Simulation summary

DFT (r2SCAN) run on KLaTi2Se6 (P4/mmm) finished: density of states N(E) averaged over approximately EF ± 0.2 eV = 0.246 states/eV per atom
DFT (PBE) run on ordered NiSi0.125Ge0.875 (Pm, no. 6) (remark: doubtful: it includes the strain energy of another functional's geometry) finished: E_form = -0.3 eV per atom
DFT (PBEsol) run on magnesium metasilicate (C2/m, no. 12) finished: atomic volume = 10 Å³/atom [experiment: MgSiO3 (Pbca): volume = 10.43 Å³/atom (diffraction)]
PW91 run on WTaCAl (R3m, no. 160) finished: density of states N(E) averaged over approximately EF ± 0.2 eV = 0.753 states/eV per atom, mean Fermi velocity ⟨vF⟩ = 3.744 10⁵ m/s